Ga2BaSi2O8 (C2/c, no. 15) / r2SCAN+D3 / volume 14.6 A^3/atom [measured: volume 14.66 Å³/atom (diffraction)]
MgCu2-type Fe2Zr / PBEsol, at 300 K with vibrations, on the crystal relaxed again in that / volume 13.9 A^3/atom [measured: volume 14.83 Å³/atom (diffraction)]
AuSe (C2/m, no. 12) / B3LYP (remark: it relaxed far from the starting structure) / volume 61.5 A^3/atom [measured: volume 23.02 Å³/atom (diffraction)]
SiB6 (Pm-3m, no. 221) / AM05 / volume 9.9 A^3/atom [measured: volume 10.06 Å³/atom (diffraction)]
orthorhombic ZnSiN2 / vdW-DF-cx / volume 10.3 A^3/atom
Ir2Lu (Fd-3m, no. 227) / PBE+D3 / volume 17.2 A^3/atom [measured: volume 17.18 Å³/atom (diffraction)]
AuCu3-type Pd3Lu / LAK / volume 17.8 A^3/atom [measured: volume 16.43 Å³/atom (diffraction)]
Hg2SO4 (P2/c, no. 13) / PET-OMat (a learned potential that was trained on PBE), at its own relaxed structure and not DFT's / volume 18.4 A^3/atom [measured: volume 16.59 Å³/atom (295 K, diffraction)]
Tl2O3 (Ia-3, no. 206) / r2SCAN+D3 / volume 14.8 A^3/atom [measured: volume 14.61 Å³/atom (diffraction)]
inverse Heusler Fe2CoSi (F-43m) / rVV10 / volume 11.1 A^3/atom
C15 LaPt2 (Fd-3m) / optB88-vdW / volume 20.3 A^3/atom [measured: volume 19.43 Å³/atom (diffraction)]
InLa4SbS9 (P41212, no. 92) / r2SCAN+D4 / volume 25.1 A^3/atom [measured: volume 24.90 Å³/atom (293 K, diffraction)]